DFT results

ZrTaC [P21/m]; HSE06; theoretical energy gap: 0.00 eV
BaSbO3 [R-3]; HSE12s; theoretical energy gap: 1.64 eV [observed: BaSbO3 (breathing-distorted cubic perovskite, Fm-3m): smallest direct gap 2.54 eV (powder, 300 K, diffuse reflectance spectroscopy)]
Se2I [C2/m]; M06-SX; theoretical energy gap: 1.51 eV
CsK3Au2Sb2 [Pm], on the lattice of CsK3Au2As2; HSE06; theoretical energy gap: 1.51 eV
HfW2ZrSi4 [Pm]; HSE06; theoretical energy gap: 0.00 eV
LuScIn [P4/nmm], on the lattice of LaScIn; HSE06; theoretical energy gap: 0.00 eV
Nb11Ru [Immm]; WC; theoretical energy gap: 0.00 eV
LaYO4 [Cm], on the lattice of LuYO4; revTPSS; theoretical energy gap: 3.67 eV
Sr3Ca3Pt3Ag2Au [C2], +1.2% biaxial strain in the (100) plane; HSE06; theoretical energy gap: 0.00 eV
vacancy-ordered double perovskite Rb2TiCl6 [Fm-3m]; vdW-DF-cx; theoretical energy gap: 2.08 eV
Mg2SeTe [I-42d], +2.4% biaxial strain in the (001) plane; HSE06; theoretical energy gap: 3.06 eV
Sr6SnPbNF [F-43m]; GW (G0W0 from r2SCAN); theoretical energy gap: 0.54 eV
Na2AuCoO4 [Cm], -0.75% biaxial strain in the (100) plane; OFR2; theoretical energy gap: 1.15 eV
ScAsO4 [I41/a]; mBEEF; theoretical energy gap: 4.11 eV
CrPb3SeTe3 [R3m]; r2SCAN+rVV10; theoretical energy gap: 0.00 eV
CaPbWO6 [P312], on the lattice of SrPbWO6; AM05; theoretical energy gap: 1.53 eV
Ti5Ag3 [P-4m2]; r2SCAN+SOC; theoretical energy gap: 0.00 eV
Sc4As3S [Cmmm]; LAK; theoretical energy gap: 0.00 eV
CdCuOS [P4/nmm], +1.5% biaxial strain in the (100) plane; PBEsol; theoretical energy gap: 0.00 eV
ScIr2Ga [Fm-3m], +1% biaxial strain in the (110) plane; WC; theoretical energy gap: 0.00 eV
Cd2Zn5S7 [R3m]; HSE12s; theoretical energy gap: 2.68 eV
Lu2BiAsO8 [C2], -2.4% biaxial strain in the (001) plane; HSE12; theoretical energy gap: 3.72 eV
SbSeI [C2/m]; HSE06+D3(BJ); theoretical energy gap: 1.04 eV [observed: SbSeI (Pnma): optical gap 1.63 eV (optical absorption)]
HfZrS4 [P2/m], -2.4% biaxial strain in the (001) plane, other dimensions held; r2SCAN+rVV10; theoretical energy gap: 0.94 eV
AuTe2S [Cm]; HISS; theoretical energy gap: 0.00 eV
InVO4 [Cmcm], +2.25% shear strain between [010] and [001]; GW (G0W0 from r2SCAN); theoretical energy gap: 5.38 eV
Cu2PbTe3 [Imm2]; HSE06; theoretical energy gap: 0.00 eV
InGa4As2Sb3 [Imm2], +1% biaxial strain in the (001) plane; HSE06; theoretical energy gap: 0.39 eV
SiGe3 [R3m], -3% biaxial strain in the (0001) plane; HSE06; theoretical energy gap: 0.76 eV
Hg2SeTe [R3m], +4.5% biaxial strain in the (11-20) plane, other dimensions held; HISS; theoretical energy gap: 0.00 eV
TaTi2Ru3 [P4/mmm]; HSE06; theoretical energy gap: 0.00 eV
CuPS3 [P42/mnm]; HSE06; theoretical energy gap: 2.35 eV [observed: band gap 2.2 eV (298 K, UV-vis diffuse reflectance)]